How well do first-principles methods describe fcc Ir (Fm-3m)?

Grüneisen parameter at 300 K: calculated: r2SCAN meta-GGA 2.51; DFT (PBEsol) 2.465; r2SCAN, quasi-harmonic to first order 2.51; DFT-LDA 2.442; PET-OMAD-S (machine-learned potential) 2.833; DFT (PBE) 2.524 | experiment: 2.4 (close-packed); 1.97; 2.39
Longitudinal speed of sound: calculated: revTPSS 5.65 km/s; DFT (PBEsol) 5.614 km/s; optB88-vdW 5.34 km/s; DFT-LDA 5.662 km/s; vdW-DF-C09 5.447 km/s; SevenNet-0 (machine-learned potential) 4.291 km/s; DFT (PBE) 5.413 km/s; rVV10 5.28 km/s; OFR2 5.55 km/s; PW91 5.306 km/s; r2SCAN meta-GGA 5.582 km/s; rev-vdW-DF2 5.47 km/s; PET-MAD-S 1.6 (machine-learned potential) 4.797 km/s; r2SCAN+D3 5.64 km/s | experiment: 5.38 km/s (298 K); 5285 m/s, or 5.285 km/s (polycrystal, 293 K); 5.32 km/s (polycrystal); 5.416 km/s (cubic, 0 K)
Melting point: calculated: r2SCAN meta-GGA 2334 K; DFT (PBEsol) 2579 K | experiment: 2719 K (fcc); 2716 K (secondary reference point)
Poisson's ratio: calculated: DFT (PBEsol) 0.241; PBE+D3 0.237; optB88-vdW 0.244; r2SCAN+D4 0.24; r2SCAN meta-GGA 0.239; PW91 0.248; PET-OMAD-S (machine-learned potential) 0.225; HSE06 hybrid DFT 0.23; CHGNet 0.3.0 (machine-learned potential) 0.399; PET-MAD-S 1.6 (machine-learned potential) 0.228; DFT (PBE) 0.239; vdW-DF-cx 0.242; DFT-LDA 0.245; vdW-DF-C09 0.242 | experiment: 0.26
Volume: calculated: DFT (PBEsol) 14.07 Å³/atom; vdW-DF2 15.78 Å³/atom; r2SCAN+D3 14.06 Å³/atom; DFT (PBE) 14.5 Å³/atom; RPBE 14.67 Å³/atom; MS2 13.93 Å³/atom; PET-MAD-S 1.6 (machine-learned potential) 14.29 Å³/atom; PBEsol+SOC 14.12 Å³/atom; r2SCAN meta-GGA 14.25 Å³/atom; DFT-LDA 13.84 Å³/atom; HSE06 hybrid DFT 13.99 Å³/atom; MEAM (force field) 14.16 Å³/atom; PW91 14.51 Å³/atom; OFR2 14.09 Å³/atom | experiment: 14.15 Å³/atom (diffraction)
Lattice constant a: calculated: DFT (PBE) 3.872 Å; HSE06 hybrid DFT 3.825 Å; rev-vdW-DF2 3.855 Å; PBE+D3 3.84 Å; BEEF-vdW 3.883 Å; r2SCANh 3.831 Å; r2SCAN meta-GGA 3.852 Å; revTPSS 3.826 Å; DFT (PBEsol) 3.831 Å; RPBE 3.886 Å; HSE06+D3 3.787 Å; r2SCAN+D3 3.831 Å; DFT-LDA 3.811 Å; revPBE 3.882 Å | experiment: 3.839 Å (293 K)
Transverse speed of sound: calculated: r2SCAN+D3 3.3 km/s; r2SCAN meta-GGA 3.264 km/s; GFN1-xTB (tight binding) 2.28 km/s; optB88-vdW 3.11 km/s; WC 3.263 km/s; DFT (PBEsol) 3.275 km/s; vdW-DF2 2.698 km/s; BLYP 2.93 km/s; AM05 3.3 km/s; DFT-LDA 3.294 km/s; rev-vdW-DF2 3.2 km/s; rVV10 3.1 km/s; DFT (PBE) 3.172 km/s; r2SCAN+D4 3.29 km/s | experiment: 3.145 km/s (298 K, quasi-isotropic)
C11: calculated: r2SCAN meta-GGA 635.2 GPa; r2SCANh 672 GPa; revPBE 568 GPa; WC 630.1 GPa; DFT (PBEsol) 647.5 GPa; vdW-DF-cx 630.9 GPa; TPSS 616.4 GPa; DFT (PBE) 586.7 GPa; DFT-LDA 669.6 GPa; PET-OMAD-S (machine-learned potential) 675.4 GPa; r2SCAN+D3 655 GPa; PBE+D3 629 GPa; SevenNet-0 (machine-learned potential) 372.4 GPa; PET-MAD-S 1.6 (machine-learned potential) 474.1 GPa | experiment: 580 GPa (single crystal, 300 K); 599.47 GPa (single crystal, 298 K); 590 GPa (fcc)
Superconducting temperature: calculated: r2SCAN meta-GGA 0.58 K; r2SCAN, by Allen and Dynes formula 0.64 K; PBEsol+SOC, by McMillan's formula 0.4 K; PBEsol+SOC 0.37 K; r2SCAN, by McMillan's formula 0.63 K; PBEsol+SOC, by Allen and Dynes formula 0.41 K | experiment: 0.1125 K (A1); 0.105 K; 0.11 K (fcc); 0.112 K
Debye temperature: calculated: HSE06 hybrid DFT 464 K; r2SCAN meta-GGA 444.9 K; OFR2 440 K; PBE+D3 444 K; vdW-DF3-opt2 435 K; rev-vdW-DF2 433 K; HSEsol 476 K; DFT (PBE) 429.3 K; DFT-LDA 451.8 K; r2SCANh 461 K; DFT (PBEsol) 448 K; rVV10 413 K; HSE06+D3 486 K; RPBE 421 K | experiment: 420 K (cubic); 425 K (fcc, 0 K); 414 K (from elastic constants)